Calculations on GeBiSbSe4 (space group R3m) with LDA (remark: doubtful: the gap is so narrow that the bands may be inverted) yield a mean electron effective mass of 0.16 m_e.
With rev-vdW-DF2, we obtain for the MnAs (001) surface (space group Pnma) (t_film = 11.9 Å) a density of states within about 0.2 eV of the Fermi level of 0.673 states/eV per atom, a spin polarisation near the Fermi level of -31.61 % and a largest spin moment on one atom of 2.686 μB.
Calculations on Ga4B2Sb5P (space group P1) with LDA yield an energy of mixing from Ga2BP3 and Ga2BSb3 in the Cc structure of 39.35 meV/atom.
With GGA-PBE, we obtain for the (001) surface of CoPtSi2 (space group P21) (14.4 Å film) a mean distance to the nearest neighbour of 2.361 Å, a distance between the film's outermost nuclei of 13.40 Å and a shortest distance between two atoms of 2.260 Å.
With HSE06, we obtain for Pb3Se2Te (space group C2/c) a calculated band gap of 0.96 eV.
Calculations on a V_O^{0} center in ZnAl2O4 spinel (pure-element reservoirs, 28-atom supercell) with GGA-PBEsol yield a formation energy of 5.84 eV.
Calculations on Sn substituting for Ti (next to 2 C and 4 N) in Ti5CN4 (space group I4/m) (1 in 15) with GGA-PBE yield a lattice constant a of 6.802 Å, a lattice constant c of 4.295 Å, a mean distance from the doped site to its 6 nearest neighbours of 2.194 Å and a change in volume per atom of 2.396 %.
Calculations on PdPtSn8 (space group C222) with GGA-PBEsol yield a volume of 23.5 Å³/atom.
With GGA-PBE, we obtain for the CsMn2P2 (101) surface (space group I4/mmm) (t_film = 11.1 Å) a mean distance to the nearest neighbour of 2.510 Å, a distance between the film's outermost nuclei of 9.874 Å and a shortest distance between two atoms of 2.214 Å.
Calculations on a Sn_Ti center in RbKTiCl6 (space group F-43m) (1 out of 4) with HSE03 yield a calculated widest gap near the Fermi level of 3.209 eV and a calculated gap between filled and empty levels of 3.209 eV.
Calculations on an atomically thin sheet of ordered Bi2S0.5Se0.5Te2 (space group C2/m) (1 layer thick) with HSE06@PBE yield a calculated band gap of 1.44 eV.
Calculations on Pb substituting for Ga in ScIn2GaO6 (space group R3) (1 in 4) with GGA-PBE (remark: doubtful) yield a net spin moment of the cell of 0.926 μB.
Calculations on the ReFe3 (0001) surface (space group P6_3/mmc) (t_film = 6.1 Å) with GGA-PBE (remark: doubtful) yield a mean distance to the nearest neighbour of 2.500 Å, a distance between the film's outermost nuclei of 4.151 Å and a shortest distance between two atoms of 2.448 Å.
With PBE+rVV10L, we obtain for the (001) surface of LaB12 (space group Fm-3m) (7.6 Å film) a density of states within about 0.2 eV of the Fermi level of 0.418 states/eV per atom.
With WC, we obtain for the In2CO (11-20) surface (space group R3m) (t_film = 3.7 Å) an electron affinity of 4.53 eV.
With GGA-PBEsol, we obtain for Fe3Ir4In (space group Pmmm) a density of states within about 0.4 eV of the Fermi level of 0.983 states/eV per atom, a spin polarisation near the Fermi level of -29.98 % and a largest spin moment on one atom of 3.065 μB.
With r²SCAN+D3(BJ), we obtain for ordered BeCdSe1.5Te0.5 (space group Pmm2) (remark: doubtful) a hole mass (harmonic mean over directions) of 0.505 m_e.
With GGA-PBE, we obtain for a V_O^{0} center in α-NaAlO2 (space group R-3m) (28-atom supercell, +1.2% in-plane biaxial strain, (0001)-oriented in the ordered crystal's frame) a mean outward shift of the defect site's first shell of neighbours of 0.004 Å and a largest shift of a host atom of 0.013 Å.
With GGA-PBEsol, we obtain for Ge2ScBiSeTe4 (space group Cm) a hole mass (harmonic mean over directions) of 0.222 m_e.
With PBE+D3(BJ), we obtain for an atomically thin sheet of ordered SnS1.5Se0.5 (space group Pmc2_1) (1 layer thick) a formation energy of -0.40 eV/atom.
As measured, bulk AlN (zinc blende, F-43m) has a band gap of 5.34 eV (indirect). With HSE06@PBE, we obtain for the zinc-blende AlN (110) surface (t_film = 6.2 Å) a calculated band gap of 3.73 eV.
Experimentally, Bi (phase not stated) has a mean surface energy of 0.521 J/m² (512 K, in vacuum or argon). Calculations on the (10-11) surface of rhombohedral Bi (space group R-3m) (15.1 Å film) with PET-OMat-S (machine-learned potential) yield a surface energy of 0.29 J/m2.
With GGA-PBE, we obtain for a Li_Pt center in L12 ScPt3 (space group Pm-3m) (16.7% Li-doped) (remark: doubtful) a density of states within about 0.4 eV of the Fermi level of 0.317 states/eV per atom.
Calculations on Al7GaTe4Se4 (space group R3m) with PBE+D3(BJ) yield a mean electron effective mass of 0.27 m_e.
Experimentally, AlAs (F-43m) has a band gap of 2.16 eV. Calculations on AlAs with B3LYP yield a calculated widest gap near the Fermi level of 2.895 eV and a calculated gap between filled and empty levels of 2.895 eV.
In experiments on HgSe (F-43m), the ionisation energy is 5.8 eV (photoelectric threshold). Calculations on the zinc-blende HgSe (110) surface (space group F-43m) (t_film = 6.5 Å) with HSE06 yield an ionization energy of 5.79 eV.
With GGA-PBE, we obtain for the (100) surface of CuTiGe (space group Cmcm) (7.5 Å film) a mean distance to the nearest neighbour of 2.505 Å, a distance between the film's outermost nuclei of 5.996 Å and a shortest distance between two atoms of 2.407 Å.
Calculations on the B1 LiCl (001) surface (t_film = 12.7 Å) with revTPSS yield an electron affinity of 0.89 eV.
Calculations on the PtAl (110) surface (space group P4/mmm) (t_film = 18.1 Å) with LDA yield a density of states within about 0.2 eV of the Fermi level of 0.336 states/eV per atom.
With rev-vdW-DF2, we obtain for Hf2ZrTaSe8 (space group P2/m) a density of states within about 0.4 eV of the Fermi level of 0.267 states/eV per atom.
Calculations on the Be2Mn (10-10) surface (space group P6_3/mmc) (t_film = 3.6 Å) with GGA-PBEsol (remark: doubtful) yield a density of states within about 0.2 eV of the Fermi level of 1.044 states/eV per atom.
Calculations on a N_S center in sphalerite (ZnS) (1 out of 16) with LDA (remark: doubtful) yield a substitution energy of 2.32 eV.